Computed values

According to HSE, CaRhO6Br (P312) ((0001) biaxial strain, ε = +1.2%) has a calculated smallest direct gap of 2.761 eV, an energy relative to the unstrained cell of 3.517 meV/atom and a mean in-plane stress, positive in tension of 4.159 GPa. At the r²SCAN level, Nb5Al3C (P6_3/mcm) shows a formation energy of -0.46 eV/atom. At the GAM level, Mo4CrSi3 (I4/mcm) (-1% biaxial strain in the (100) plane) shows a density of states within about 0.4 eV of the Fermi level of 0.712 states/eV per atom. At the r²SCAN level, HfGeO4 (I41/a) (+2.4% biaxial strain in the (110) plane, other dimensions held) shows a median energy of the optical transitions of 9.638 eV, an energy relative to the unstrained cell of 17.41 meV/atom and a mean in-plane stress, positive in tension of 11.32 GPa. According to DFT-LDA, Cu4MnSi2S7 (C2) has a largest spin moment on one atom of 4.025 μB. Measurements on unstrained NbAs2 (C2/m) find a band gap of 0 eV (a metal, no gap). According to HSE, niobium diarsenide (C2/m) ((100) biaxial strain, ε = -2%) has a calculated band gap of 0.00 eV. According to r2SCAN+D3(BJ), AgAuS2 (C2/m) ((010) biaxial strain, ε = +1.5%) has a volume of 20.5 Å³/atom. According to MVS, Pb2SiGe2 (Cm) (remark: doubtful: the k-mesh, or the interpolation on it, may be too coarse) has a density of states within about 0.2 eV of the Fermi level of 0.142 states/eV per atom.